Simulation summary

CsOsBr6 (R-3m), at 4 GPa / r2SCAN / atomic volume 30.9 Å3/atom
Co8Pd3 (C2/m) / EAM (force field) / bulk elastic modulus 176 GPa
CdZn3Se3Te (Ima2) / HSE06 / calculated E_gap 1.60 eV
Sn3SeTe2 (I4/mmm), +0.5% uniaxial strain along [001] / r2SCAN / average Poisson strain -0.030 %
CS2 (P42/mnm) / LDA / electron effective mass 0.97 m_e
Ti2VPt (Ama2) / HSE06 / atomic volume 14.9 Å3/atom
AsP3 (R3m) / rev-vdW-DF2 / optical reflectance for 589 nm light 42.72 % / refractive index at a wavelength of 589 nm 4.303 / k at 589 nm 1.389 / refractive index at a wavelength of 193 nm 1.012 / k at 193 nm 2.677
PdAuSb4 (P4/mmm) / LDA / density of states within about 0.2 eV of the Fermi energy 0.345 states/eV per atom
CrNb2CN2 (I4/mmm) / HSE06 / ΔE_f -0.68 eV atom⁻¹
WC-type ZrSe / r2SCAN / atomic volume 20.1 Å3/atom
Ba2InO3Br (P4/nmm) / MS1 / ΔE_f -2.36 eV atom⁻¹
Hg3SnSeTe3 (R3m) / HSE06 / calculated E_gap 0.00 eV
beta-lithium orthophosphate / G0W0+BSE / ground-state direct-exciton binding energy 1.361 eV / refractive index at 589 nm including excitonic effects 1.606; vs measured: refractive index = 1.55 (at 589 nm, least principal value, optical mineralogy)
CdZn4Se3Te2 (Cm) / r²SCAN+rVV10 (remark: doubtful) / directionally averaged hole effective mass (harmonic mean) 0.279 m_e
ZrNbCu2Sn4 (Cmm2), P4mm order / r2SCAN / density of states within about 0.4 eV of the Fermi energy 0.314 states/eV per atom
magnesium diarsenate (Mg2As2O7) (P-1), on the lattice of Mg2V2O7 / r2SCAN / directionally averaged hole effective mass (harmonic mean) 4.774 m_e